Calculated properties

Cd2HgZnSe4 in P-4m2 by DFT (r2SCAN) -> a 4.245 Å, unit-cell edge length c 12.16 Å
hexagonal Na3TeH in P6_3/mmc, tellurium-site antimony, 1 out of 6 by DFT-PBEsol -> ΔE_sub 2.31 eV
Ti4Ru3Cu in Fmmm by DFT (r2SCAN) -> ΔEf -0.63 eV atom⁻¹
trigonal MgCd2SSe2 in P3m1, selenium-site tellurium (next to 3 Cd and 3 Mg), 1 out of 18 by DFT (r2SCAN) -> ΔE_sub 0.99 eV
monoclinic LuBiO3 in Cc, bismuth-site germanium (3-fold site), 1 out of 8 by DFT-PBEsol -> average distance from the dopant site to its 3 nearest neighbors 1.778 Å, lattice volume change on a per-atom basis -3.055 %
BaSiGe in P213 by DFT (LDA) (remark: doubtful: it includes the strain energy of another functional's geometry) -> excess enthalpy over a mechanical mixture of P4332 BaSi2 and P4332 BaGe2 13.44 meV/atom
Zn2SiO4-V in Imma, As substituting for O (site 1 of 4), 1 in 16 by MACE-MPA-0 (machine-learned potential) -> ΔE_sub 7.38 eV
Nb2Rh5Pt5 in C2/m, (100) surface, 10.4 Å film by DFT-PBEsol -> work function Φ 4.69 eV
tetragonal Ti3Ag2 in I4/mmm, silver-site lead, 1 out of 18 by DFT (r2SCAN) (remark: doubtful: the cells may differ in a second way, such as a distortion that only some of them made, so their differences needn't come from the stated change) -> N(E) within ~0.4 eV of EF 1.013 states/eV per atom
hexagonal KCuTe in P6_3/mmc by DFT (r2SCAN) -> atomic volume 28.6 A^3/atom [experiment: volume = 28.57 Å³/atom (diffraction)]
trigonal Rb2LiIrH6 in P-3m1 by WC -> electron effective mass 1.04 m₀
orthorhombic CdHg3ZnSe5 in Imm2 by DFT (r2SCAN) -> atomic volume 27.9 A^3/atom